At the SevenNet-l3i5 (machine-learned potential) level, UPtGa [P-62m] shows a B_0 of 123 GPa.
According to B3PW91, Ba3SrTa2O9 [P63/m] (at 3 GPa) has a calculated E_g (direct) of 6.104 eV.
At the DFT (PBEsol) level, the Co-Ni compound CoNi₅ [C2/m] ((001)-plane biaxial strain: +1%) shows a density of electronic states g(E) within roughly 0.2 eV on either side of the Fermi level of 1.331 states/eV per atom, a spin polarisation in the vicinity of the Fermi level of -75.85 %, a highest spin moment of any atom of 1.726 μ_B, a strain-induced change in total energy of 2.860 meV per atom and a mean biaxial stress (tension positive) of 4.580 GPa.
At the r2SCAN meta-GGA level, Cu2ScInO4 [R-3m] shows an elastic tensor component C33 of 373.2 GPa, an elastic tensor component C44 of 19.91 GPa, a Poisson's ratio from the Hill-averaged bulk and shear moduli of 0.361, a longitudinal wave speed c_L in a polycrystal of 6.082 km s⁻¹, a transverse wave speed c_T in a polycrystalline solid of 2.833 km s⁻¹ and an elastic Debye temperature θ_D of 402.1 K.
At the HSE06 hybrid DFT level, the zirconium manganese aluminum silicide Zr₃MnAl₃Si₂ [P6̄2m] shows a V/N of 16.5 Å^3/atom.
According to rVV10, C₄H₉NO₂Se [P1̄] has a V/N of 9.0 Å^3/atom.
According to HSEsol, the lithium iron iodide LiFeI₄ [P2/m] has a total magnetic moment per atom of 0.83 μB per atom.
According to rVV10, PbAt₂ [R3̄m] has a calculated E_g (direct) of 1.310 eV.
According to r2SCAN meta-GGA, the lithium barium chromium oxide Li₂BaCrO₄ [I4̄2m] (parallel magnetic moments) has a highest spin moment of any atom of 1.509 μ_B.
According to DFT (PBEsol), the Rh-Ni-Ag-In compound RhNiAgIn₃ [Amm2] (+2% equibiaxial strain in (001), other strain components zero) (remark: doubtful) has a strain-induced change in total energy of 11.08 meV per atom.
According to DFT (PBEsol), the Pd-Co-Ni compound Pd₃Co₄Ni [Pm] has a ΔE_f of 0.06 eV per atom.
At the HSE06+D3 level, Hf₄O₄TeS₃ [I4mm] (I4mm ordered phase, 57% dissimilar pairs) shows a calculated band-gap energy of 2.12 eV.
At the DFT (PBEsol) level, YFe2Ge2 [I4/mmm] (+1.5% biaxial strain in the (001) plane) shows a V/N of 15.6 Å^3/atom.
According to r2SCAN meta-GGA, Hf₂Zr₂C₃O [R3̄m] (10 GPa) has a V/N of 12.1 Å^3/atom.
According to TPSS, SnGeO₄ [Cmmm] ((100)-plane biaxial strain: +2.4%) has a hole effective mass (harmonic mean over directions) of 1.478 mₑ, a strain-induced change in total energy of 14.02 meV per atom and a mean biaxial stress (tension positive) of 10.58 GPa.
At the r2SCAN+D3(BJ) level, C₂₄H₁₆ [P2₁] (2 GPa) shows a V/N of 8.1 Å^3/atom. When C24H16 (P21) at ambient pressure is measured, the volume is 9.31 Å³/atom (293 K, diffraction).
According to r2SCAN meta-GGA, the Fe-Rh-Pd-Mn compound FeRhPdMn [I4̄m2] (remark: doubtful: it relaxed to a cell whose proportions differ from the given one's by over 8%) has a V/N of 14.0 Å^3/atom.
At the HSE06 hybrid DFT level, CrCu7 [Fm-3m] shows a density of electronic states g(E) within roughly 0.2 eV on either side of the Fermi level of 0.251 states/eV per atom, a spin polarisation in the vicinity of the Fermi level of -36.79 %, a Voigt–Reuss–Hill shear modulus of 48.56 GPa, an E_VRH of 127.9 GPa, an elastic tensor component C11 of 148.0 GPa and an elastic tensor component C12 of 100.4 GPa.
According to DFT (PBEsol), Cu3Ga [Fm-3m] has a V/N of 12.2 Å^3/atom.
At the r2SCAN meta-GGA level, the nickel antimonide Ni₃Sb [P6₃/mmc] (10 GPa) shows a density of electronic states g(E) within roughly 0.2 eV on either side of the Fermi level of 0.692 states/eV per atom.
According to DFT (PBEsol), Mo2Cr3C2 [C2/m] (+2.4% uniaxial strain along [100]) has a strain-induced change in total energy of 5.294 meV per atom and a σ_uniaxial (tensile > 0) of 6.991 GPa.
According to DD-r2SCANH, the magnesium lanthanum telluride MgLa₂Te₄ [R3̄m] has a calculated E_g (direct) of 2.658 eV.
According to WC, Ba2RhPdSn4 [Amm2] has a calculated band-gap energy of 0.00 eV.
According to HSE06 hybrid DFT, Ga4Al2PSb5 [P3m1] (+2.25% uniaxial strain along [1-100]) has a calculated band-gap energy of 0.26 eV.